CuInGeS$_4$ (space group I$\bar{4}$), biaxially strained by +3% in the (100) plane by PBEsol (remark: doubtful) -> ε$_∞$ (isotropic average) 7.980, n$_{avg}$ (long-wavelength limit, mean over directions) 2.825
Ba2Sr2P2O (space group I4/mmm), +1% biaxial strain in the (001) plane by RS-DDH -> calculated band gap 1.44 eV
CdHg$_5$S$_4$Se$_2$ (space group P1) by HSE06+D3(BJ) -> effective mass of electrons 0.35 m_e
Ti$_3$AlCN (space group P$\bar{3}$m1) by PBEsol -> lowest zone-center optical phonon frequency (negative if imaginary) 79.51 cm^-1, ρ$_{ph}$(300 K) in the ab plane 28.39 μΩ-cm, c-axis ρ$_e$-ph at 300 K 151.1 μΩ-cm, electron-phonon coupling constant λ 0.304, conduction-electron mean free path at 300 K 7.463 nm [lab value: Ti3AlCN (MAX phase, P63/mmc): resistivity = 40 μΩ cm (300 K, residual resistivity ratio 1.5); Ti3AlCN (alloy, P63/mmc): resistivity = 40 μΩ cm (300 K)]
Ru$_5$PdSi$_4$ (space group P4/mmm) by PBEsol -> E$_f$ -0.53 eV/atom
Cd$_3$SnS$_3$Te (space group R3m) by r2SCAN -> E$_f$ -0.59 eV/atom
Ga4Se3S (space group P63mc), +1.2% biaxial strain in the (0001) plane by r2SCAN+D3(BJ) (remark: without LO-TO splitting) -> ω$_{max}$(Γ) 326 cm^-1 [lab value: unstrained Ga4Se3S (alloy, P-6m2): highest zone-centre phonon = 324.9 cm⁻¹ (300 K, Raman scattering)]
ScHgGaAl (space group Pmmm) by HSE06 -> D(E) averaged from about 0.2 eV below to about 0.2 eV above E$_F$ 0.264 states/eV per atom, average electron speed at the Fermi level 9.526 10⁵ m/s, Voigt–Reuss–Hill shear modulus 50.37 GPa, VRH Young's modulus 125.9 GPa, isotropic Poisson ratio (VRH) 0.250, polycrystalline longitudinal sound velocity 4.437 km s⁻¹
Al4PAs3 (space group I-42m) by PBEsol -> mean atomic volume 22.3 Å^3/atom
LaCuS2 (space group P3m1), at 3 GPa by PBEsol+D3(BJ) -> mean atomic volume 20.2 Å^3/atom [lab value: LaCuS2 (P21/c) at ambient pressure: volume = 20.70 Å³/atom (diffraction)]
MnFe (space group Pmmn) by LDA -> D(E) averaged from about 0.4 eV below to about 0.4 eV above E$_F$ 1.178 states/eV per atom
Sc$_4$PSe$_3$ (space group Pm$\bar{3}$m), biaxially strained by +1% in the (111) plane by HSE06 -> calculated band gap 0.00 eV
Sc$_5$Co$_4$Pd (space group P4/mmm) by PBEsol+DMFT -> maximum PM-phase persistent d-shell moment 0.234 Bohr magnetons, maximum instantaneous local moment of a d shell 1.420 Bohr magnetons, quasiparticle mass enhancement 1.353
AlB$_2$N$_2$P (space group I$\bar{4}$m2), uniaxial ε_[001] = +3%, ε$_⊥$ = 0 by WC -> calculated band gap 1.15 eV
LiAg2NbSe4 (space group P-42m) by HSE06 -> calculated band gap 2.02 eV
3R-GaSe, +1.5% shear deformation between [11$\bar{2}$0] and [1$\bar{1}$00] by GW (G0W0@r2SCAN) -> calculated band gap 2.20 eV [lab value: unstrained GaSe (R3m): band gap = 2.0 eV]
KIF$_6$ (space group R$\bar{3}$) by HSE06+BSE -> lowest direct exciton binding energy 2.127 eV, photon energy of the first optically allowed exciton resonance 3.071 eV, index of refraction n at a wavelength of 589 nm accounting for electron-hole attraction 1.760
YBiO$_4$ (space group P2/c) by PET-OMat-S+D3(BJ) (machine-learned potential) -> Voigt–Reuss–Hill shear modulus 52.09 GPa, VRH Young's modulus 136.2 GPa, isotropic Poisson ratio (VRH) 0.308, polycrystalline longitudinal sound velocity 4.993 km s⁻¹, S-wave velocity of the polycrystalline material 2.632 km s⁻¹, elastic Debye temperature θ$_D$ 369.6 K
Li$_2$MgSnSe$_2$Te$_2$ (space group C2) by HSE06 -> mean atomic volume 28.8 Å^3/atom
Pt$_2$Ga$_2$Al (space group P$\bar{3}$m1) by PET-OMat-S (machine-learned potential) -> mean atomic volume 16.7 Å^3/atom
TaAsO$_5$ (space group P4/nmm) by HSE12 -> calculated band gap 5.94 eV
FeIr$_2$Rh (space group I$\bar{4}$m2), at 2 GPa by HSE06 -> mean atomic volume 13.6 Å^3/atom
ordered GaAs$_{0.5}$Sb$_{0.5}$ (space group Cm) by r2SCAN -> lowest zone-center optical phonon frequency (negative if imaginary) 50.71 cm^-1
Ag$_2$ZnSnS$_3$Te (space group Cm) by WC -> calculated band gap 0.00 eV
Sc5InN6 (space group P2/m) by HSE06 -> calculated band gap 1.57 eV
Ag$_2$InBS$_4$ (space group I$\bar{4}$), biaxially strained by +1% in the (001) plane by PBEsol+D3 -> calculated band gap 0.91 eV
Ti$_4$RuPd (space group P4/mmm) by PET-MAD-S 1.6 (machine-learned potential) (remark: without LO-TO splitting) -> ω$_{max}$(Γ) 317 cm^-1
Ta$_2$TiW$_3$ (space group Cmmm) by MACE-MPA-0 (machine-learned potential) -> bulk modulus B 245 GPa
Sc2Hf2O7 (space group C2/m) by HSE06 -> ρ$_{calc}$ 5.801 g/cm³, nearest-neighbor distance averaged over all atoms 1.975 Å, a-axis lattice constant 6.634 Å, lattice parameter b 8.993 Å, c-axis length 5.457 Å, β angle of the conventional unit cell 100.6 degrees
TaPt$_6$Al (space group P4/mmm) by r2SCAN -> lowest zone-center optical phonon frequency (negative if imaginary) 84.94 cm^-1
Mg3CuAg2 (space group P4/mmm), on the lattice of Mg3AuAg2 by r2SCAN -> resistivity ρ at 300 K 4.8 μΩ-cm
TaMoIr10 (space group C2/m) by HSE06 -> mean atomic volume 14.3 Å^3/atom